Calculated properties

DFT-r2SCAN run on ScCoBC [P4/nmm] finished: highest magnetic moment on any atom = 1.34 μB, μ_0M_s = 0.00 T, absolute value of the spin polarization at E_F = 0.0 %, lowest energy among non-FM spin configurations, referenced to FM = -21.2 meV per magnetic atom
DFT-r2SCAN run on LiCaFeN₂ [P2₁/c] finished: highest magnetic moment on any atom = 3.11 μB, μ_0M_s = 0.00 T, lowest energy among non-FM spin configurations, referenced to FM = -626 meV per magnetic atom
DFT-r2SCAN run on Heusler TiMnCo₂ [Fm3̄m] finished: highest magnetic moment on any atom = 3.35 μB, μ_0M_s = 1.17 T, absolute value of the spin polarization at E_F = 84 %, lowest energy among non-FM spin configurations, referenced to FM = 122 meV per magnetic atom
DFT-r2SCAN run on Zr₃TcOs₂ [Cmcm] (remark: the magnetic order is undecided) finished: highest magnetic moment on any atom = 0.23 μB, μ_0M_s = 0.03 T, absolute value of the spin polarization at E_F = 10 %, lowest energy among non-FM spin configurations, referenced to FM = 1 meV per magnetic atom
DFT-r2SCAN run on LaNi₂ [P6/mmm] finished: highest magnetic moment on any atom = 0.42 μB, μ_0M_s = 0.00 T, absolute value of the spin polarization at E_F = 0.0 %, lowest energy among non-FM spin configurations, referenced to FM = -5.7 meV per magnetic atom
r²SCAN+rVV10 run on YTi2Ga4 [I4/mmm] finished: highest magnetic moment on any atom = 0.74 μB, μ_0M_s = 0.00 T, absolute value of the spin polarization at E_F = 0.0 %, lowest energy among non-FM spin configurations, referenced to FM = -13 meV per magnetic atom
DFT-r2SCAN run on HfTaZn₄ [P6̄m2] (remark: the magnetic order is undecided) finished: highest magnetic moment on any atom = 0.42 μB, μ_0M_s = 0.00 T, absolute value of the spin polarization at E_F = 0.0 %, lowest energy among non-FM spin configurations, referenced to FM = -1 meV per magnetic atom
DFT-r2SCAN run on CoIrBeSi [F4̄3m] finished: highest magnetic moment on any atom = 0.83 μB, μ_0M_s = 0.00 T, absolute value of the spin polarization at E_F = 0.0 %, lowest energy among non-FM spin configurations, referenced to FM = -52.8 meV per magnetic atom
r²SCAN+rVV10 run on Cs₃Te [I4̄2m] finished: highest magnetic moment on any atom = 0.06 μB, μ_0M_s = 0.02 T, absolute value of the spin polarization at E_F = 99 %
r²SCAN+rVV10 run on La2Bi [I4/mmm] finished: highest magnetic moment on any atom = 0.25 μB, μ_0M_s = 0.11 T, absolute value of the spin polarization at E_F = 15 %, lowest energy among non-FM spin configurations, referenced to FM = 5 meV per magnetic atom
DFT-r2SCAN run on FeMo₂S₄ [C2/c] finished: highest magnetic moment on any atom = 3.18 μB, μ_0M_s = 0.00 T, lowest energy among non-FM spin configurations, referenced to FM = -102 meV per magnetic atom; vs experiment: FeMo2S4 (Cc): ordered moment 3.16 μB (for Fe, at a low temperature, by neutron diffraction, on a powder)
DFT-r2SCAN run on cubic perovskite SrIrO3 [Pm-3m] finished: highest magnetic moment on any atom = 0.39 μB, μ_0M_s = 0.00 T, absolute value of the spin polarization at E_F = 0.0 %, lowest energy among non-FM spin configurations, referenced to FM = -8 meV per magnetic atom
DFT-r2SCAN run on Sm₃Er₃Tl₂ [Im3̄m] (remark: 4f moments left out) finished: highest magnetic moment on any atom = 0.36 μB, μ_0M_s = 0.15 T, absolute value of the spin polarization at E_F = 15 %, lowest energy among non-FM spin configurations, referenced to FM = 11 meV per magnetic atom
DFT-r2SCAN run on MnCuAl₂ [P4/mmm] finished: highest magnetic moment on any atom = 3.05 μB, μ_0M_s = 0.00 T, absolute value of the spin polarization at E_F = 0.0 %, lowest energy among non-FM spin configurations, referenced to FM = -22 meV per magnetic atom
DFT-r2SCAN run on YIrC [P4₂/mmc] (remark: the magnetic order is undecided) finished: highest magnetic moment on any atom = 0.07 μB, absolute value of the spin polarization at E_F = 6 %, lowest energy among non-FM spin configurations, referenced to FM = 1 meV per magnetic atom
DFT-r2SCAN run on ScFeSb [F4̄3m] (remark: the magnetic order is undecided) finished: highest magnetic moment on any atom = 2.13 μB, μ_0M_s = 0.00 T, absolute value of the spin polarization at E_F = 0.0 %, lowest energy among non-FM spin configurations, referenced to FM = 0.0 meV per magnetic atom
DFT-r2SCAN run on Mn₂Fe₂N [P4/mmm] finished: highest magnetic moment on any atom = 3.08 μB, μ_0M_s = 2.46 T, absolute value of the spin polarization at E_F = 40 %, lowest energy among non-FM spin configurations, referenced to FM = 57 meV per magnetic atom
DFT-r2SCAN run on Ba₂NiSi [Pbcm] (remark: the magnetic order is undecided) finished: highest magnetic moment on any atom = 0.24 μB, μ_0M_s = 0.00 T, absolute value of the spin polarization at E_F = 0.0 %, lowest energy among non-FM spin configurations, referenced to FM = -3.9 meV per magnetic atom
r²SCAN+rVV10 run on LaZrOS₂ [Pnma] (remark: the magnetic order is undecided) finished: highest magnetic moment on any atom = 0.18 μB, μ_0M_s = 0.08 T, absolute value of the spin polarization at E_F = 10 %
DFT-r2SCAN run on BaHoNi2O5 [P4/mmm] (remark: 4f moments left out) finished: highest magnetic moment on any atom = 1.17 μB, μ_0M_s = 0.00 T, absolute value of the spin polarization at E_F = 0.0 %, lowest energy among non-FM spin configurations, referenced to FM = -155 meV per magnetic atom
DFT-r2SCAN run on KScH3 [Pm-3m] (remark: the magnetic order is undecided) finished: highest magnetic moment on any atom = 0.17 μB, μ_0M_s = 0.00 T, absolute value of the spin polarization at E_F = 0.0 %, lowest energy among non-FM spin configurations, referenced to FM = -3 meV per magnetic atom
DFT-PBEsol run on CsCo₂Se₂ [I4/mmm] (remark: the magnetic order is undecided) finished: highest magnetic moment on any atom = 0.75 μB, μ_0M_s = 0.19 T, absolute value of the spin polarization at E_F = 41 %, lowest energy among non-FM spin configurations, referenced to FM = 3 meV per magnetic atom; vs experiment: ordered moment 0.52 μB (single crystal, for Co, SQUID-VSM magnetisation)
DFT-r2SCAN run on Mn2SeS [P63/mmc] finished: highest magnetic moment on any atom = 4.29 μB, μ_0M_s = 0.00 T, lowest energy among non-FM spin configurations, referenced to FM = -149 meV per magnetic atom
r²SCAN+rVV10 run on K₂MnCl₆ [Fm3̄m] finished: highest magnetic moment on any atom = 2.90 μB, μ_0M_s = 0.00 T, lowest energy among non-FM spin configurations, referenced to FM = -5 meV per magnetic atom
DFT-r2SCAN run on ThCr2Si2-type KNi₂Se₂ finished: highest magnetic moment on any atom = 0.96 μB, μ_0M_s = 0.27 T, absolute value of the spin polarization at E_F = 32 %, lowest energy among non-FM spin configurations, referenced to FM = 6 meV per magnetic atom
DFT-r2SCAN run on RuSb [P6/mmm] (remark: the magnetic order is undecided) finished: highest magnetic moment on any atom = 0.11 μB, μ_0M_s = 0.04 T, absolute value of the spin polarization at E_F = 32 %, lowest energy among non-FM spin configurations, referenced to FM = 1 meV per magnetic atom
DFT-r2SCAN run on LaNiAsN [P6̄m2] (remark: the magnetic order is undecided) finished: highest magnetic moment on any atom = 0.33 μB, μ_0M_s = 0.14 T, absolute value of the spin polarization at E_F = 60 %, lowest energy among non-FM spin configurations, referenced to FM = 2.2 meV per magnetic atom
DFT-r2SCAN run on CsFeO₂ [I4̄2d] finished: highest magnetic moment on any atom = 3.48 μB, μ_0M_s = 0.00 T, lowest energy among non-FM spin configurations, referenced to FM = -488 meV per magnetic atom; vs experiment: CsFeO2 (Pbca): ordered moment 3.9 μB (for Fe, neutron powder diffraction)
DFT-r2SCAN run on FeNiBeSi [F-43m] finished: highest magnetic moment on any atom = 1.18 μB, μ_0M_s = 0.00 T, absolute value of the spin polarization at E_F = 0.0 %, lowest energy among non-FM spin configurations, referenced to FM = -76.9 meV per magnetic atom
r²SCAN+rVV10 run on CaMnCdP₂ [P2₁/m] finished: highest magnetic moment on any atom = 3.92 μB, μ_0M_s = 0.00 T, lowest energy among non-FM spin configurations, referenced to FM = -279 meV per magnetic atom
DFT-r2SCAN run on ScGa [Cmcm] (remark: the magnetic order is undecided) finished: highest magnetic moment on any atom = 0.09 μB, μ_0M_s = 0.05 T, absolute value of the spin polarization at E_F = 23 %, lowest energy among non-FM spin configurations, referenced to FM = 1 meV per magnetic atom
DFT-r2SCAN run on TiNbS6 [Pm] (remark: the magnetic order is undecided) finished: highest magnetic moment on any atom = 0.19 μB, μ_0M_s = 0.02 T, absolute value of the spin polarization at E_F = 28 %, lowest energy among non-FM spin configurations, referenced to FM = 0.0 meV per magnetic atom